Task: estimate the r²SCAN result for Sc2SbSe (P-6m2, hexagonal).
Answer: resistivity–mean free path product in the basal plane 24.02 10⁻¹⁶ Ω m² and (ρλ)_c 16.53 10⁻¹⁶ Ω m²

Q: What does PET-OMat-S (machine-learned potential) give for BaNiAs (P-6m2, hexagonal)?
A: The elastic stiffness c44 is 24.71 GPa, the Poisson's ratio ν_H in the Hill approximation is 0.289, the aggregate compressional wave velocity V_P is 3.982 km s⁻¹, the polycrystalline transverse sound velocity is 2.168 km s⁻¹ and the Debye temperature from elastic constants is 248.4 K.

Task: estimate the PET-OMat-S (machine-learned potential) result for Sc3YAl8 (P3m1).
Answer: ΔE_f -0.50 eV per atom

Task: estimate the PET-MAD-S 1.6 (machine-learned potential) result for Cd2Zn3 (P-3m1, trigonal).
Answer: ΔE_f 0.15 eV per atom

Q: What does PBEsol give for CdAl2SeTe3 (P1, triclinic)?
A: The m_e* is 0.18 m_0.

Q: What does PBEsol give for MoPd6Zn (P4/mmm)?
A: The mean atomic volume is 14.4 A^3/atom.

Q: What does PBEsol give for YScGe (P4/nmm, tetragonal)?
A: The DOS within ~0.2 eV of E_F is 1.099 states/eV per atom, the arithmetic mean of the Voigt and Reuss shear moduli is 51.96 GPa, the Hill-averaged Young's modulus is 127.7 GPa, the elastic stiffness c11 is 123.6 GPa, the elastic stiffness c12 is 60.73 GPa and the elastic stiffness c13 is 39.59 GPa.

Task: estimate the SevenNet-0 (machine-learned potential) result for Ti3S (R-3c) (remark: doubtful: it relaxed to a cell whose proportions differ from the given one's by over 8%).
Answer: arithmetic mean of the Voigt and Reuss shear moduli 30.43 GPa, Hill-averaged Young's modulus 83.36 GPa, elastic stiffness c11 143.2 GPa, elastic stiffness c12 83.10 GPa, elastic stiffness c13 85.15 GPa and elastic stiffness c33 168.2 GPa

Q: What does MACE-MPA-0 (machine-learned potential) give for Ta2CrIr (P4/mmm, tetragonal) (at 4 GPa)?
A: The minimum optical phonon frequency ω_min at the Γ point (imaginary modes negative) is 88.84 cm⁻¹.

Task: estimate the PBEsol result for HfSi2GeO8 (Cmm2, orthorhombic).
Answer: ΔE_f -2.58 eV per atom

Task: estimate the WC result for Be2Si2PAs3 (C2, monoclinic).
Answer: theoretical band gap 0.85 eV

Task: estimate the HSE06 result for LaNi2P2 (I4/mmm, tetragonal) (at 2.5 GPa).
Answer: theoretical band gap 0.00 eV
Experimentally, LaNi2P2 (I4/mmm) at ambient pressure has a band gap of 0 eV (metallic, no gap).

Q: What does PBEsol give for Sc3In3Al2N8 (P2/m) (-3% uniaxial strain along [010])?
A: The theoretical minimum direct energy gap is 2.208 eV.

Task: estimate the HSE06 result for kotulskite (PdTe) (P63/mmc).
Answer: mean atomic volume 21.4 A^3/atom
Experimentally, it has a volume of 21.17 Å³/atom (diffraction).

Q: What does N12-SX give for Hg2InAlI4 (P1, triclinic) (+0.75% biaxial strain in the (001) plane)?
A: The theoretical minimum direct energy gap is 2.361 eV.

Task: estimate the HISS+SOC result for Pb4SnTe5 (R-3m, rhombohedral).
Answer: theoretical minimum direct energy gap 0.203 eV
In experiments on Pb0.8Sn0.2Te (alloy, Fm-3m), the band gap is 0.21 eV (300 K, p-type, electrolyte contact, near-surface region, capacitance-voltage extrapolation).